First-principles data

At the r²SCAN level, Ge2TaV2 [P4/mbm] (under uniaxial strain of +1% in the [100] direction) shows a lattice constant c of 3.286 Å, a density of 9.612 g/cm³, a mean distance to the nearest neighbour of 2.534 Å, a shortest distance from Ta to its first shell of neighbours of 2.609 Å, a longest distance from Ta to its first shell of neighbours of 2.632 Å and a mean transverse strain of -0.489 %.
According to r²SCAN, AgAsSb [P2_13] (P = 1 GPa) has a lattice constant a of 6.498 Å, a density of 7.373 g/cm³, a mean distance to the nearest neighbour of 2.637 Å and a mean distance from the Ag site to its 6 nearest neighbours of 2.713 Å.
At the rev-vdW-DF2 level, germanium selenide [P6_3mc] shows a volume of 29 Å³ per atom. Measurements on GeSe (Pnma) find a volume of 22.57 Å³/atom (diffraction).
According to GGA-PBEsol, Ir2MnV [P4/mmm] (remark: doubtful) has an elastic constant C12 of 197.5 GPa, an elastic constant C13 of 220.5 GPa, an elastic constant C33 of 453.7 GPa, an elastic constant C44 of 212.7 GPa, a largest spin moment on one atom of 2.076 μB and a Poisson's ratio (Hill average) of 0.252.
At the GGA-PBEsol level, CuF5Hg [C2/m] shows a volume of 14 Å³ per atom.
According to RPA@PBEsol, TiCo2Ni [I-4m2] (remark: doubtful: it includes the strain energy of another functional's geometry) has an energy of formation of -0.2 eV per atom.
At the HISS+SOC level, NO2SrTa [P4mm] shows an elastic constant C13 of 109.6 GPa, an elastic constant C33 of 135.2 GPa, an elastic constant C44 of 106.0 GPa, a Poisson's ratio (Hill average) of 0.243, a longitudinal speed of sound in a polycrystal of 5.959 km/s and a transverse speed of sound in a polycrystal of 3.472 km/s.
At the PET-OMat-S (machine-learned potential) level, Ge2La2N2PdPt [P-4m2] (under uniaxial strain of -0.8% in the [110] direction) shows an energy relative to the unstrained cell of 0.412 meV/atom and a uniaxial stress, positive in tension of -0.987 GPa.
At the AK13 level, As4BeGeSiZn [C2] (C2 ordering) shows a hole mass (harmonic mean over directions) of 0.264 m_e.
According to vdW-DF-cx, L12 CoPt3 (+2% biaxial strain in (110), no Poisson relaxation) has a density of states within about 0.2 eV of the Fermi level of 1.543 states/eV per atom, a mean Fermi velocity of 2.964 10⁵ m/s, a spin polarisation near the Fermi level of -43.23 %, a largest spin moment on one atom of 1.958 μB, an energy relative to the unstrained cell of 21.26 meV/atom and a mean in-plane stress, positive in tension of 11.09 GPa. Experimentally, unstrained CoPt3 (L1_2 ordered, Pm-3m) has an ordered moment of 1.64 μB (for Co, bulk, chemically ordered, polarized neutron scattering).
At the r²SCAN level, Ru6Ta5W [Immm] shows a density of 15.05 g/cm³, a mean distance to the nearest neighbour of 2.644 Å, a lattice constant a of 4.290 Å, a lattice constant b of 6.931 Å, a lattice constant c of 12.57 Å and a mean distance from the Ru site to its 8 nearest neighbours of 2.752 Å.
According to MACE-MPA-0 (machine-learned potential), AgCa4O5 [I4/m] has an energy of formation of -2.5 eV per atom.
According to TM, 2H-tungsten ditelluride [P6_3/mmc] (P = 3 GPa) (remark: doubtful) has a hole mass (harmonic mean over directions) of 1.162 m_e.
According to r²SCAN, Ba2TaNbO7 [Amm2] has an energy of formation of -3.3 eV per atom.
According to GGA-PBEsol, Ag2CuNbS3Te [Cc] has a volume of 25 Å³ per atom.
According to PET-MAD-S 1.6 (machine-learned potential), In4GeSb2Se [I-42m] has a bulk modulus of 46 GPa.
According to r²SCAN+SOC, FeIr2Zn [P4/mmm] has a density of states within about 0.4 eV of the Fermi level of 0.681 states/eV per atom, a largest spin moment on one atom of 2.934 μB and a largest orbital moment on one atom, in size of 0.093 μB.
According to LDA, C10H4O2Se4 [P-1] has a hole mass (harmonic mean over directions) of 2.912 m_e.
According to r²SCAN, iron disilicide [Fm-3m] has a longitudinal speed of sound in a polycrystal of 7.029 km/s, a transverse speed of sound in a polycrystal of 2.774 km/s and an elastic Debye temperature of 401.0 K. Experiment gives FeSi2 (Cmce) a Debye temperature of 613 K (calorimetric).
At the RS-DDH+SOC level, Al5AsGaSb5 [P1] shows a calculated smallest direct gap of 1.340 eV.
At the DSH level, Ge2HfO8Zr [P-42m] shows a calculated smallest direct gap of 3.586 eV and a median energy of the optical transitions of 10.84 eV.
At the GGA-PBEsol level, AlNa2Zn7 [P-4m2] shows a density of states within about 0.2 eV of the Fermi level of 0.441 states/eV per atom.
At the HISS level, SnPt2STe4Se [Cm] (+1.5% shear strain between [001] and [010]) shows a density of states within about 0.2 eV of the Fermi level of 0.072 states/eV per atom.
According to PET-OMAD-S (machine-learned potential), Al4CaPd2Si2Sr [C2] has an energy of formation of -0.6 eV per atom.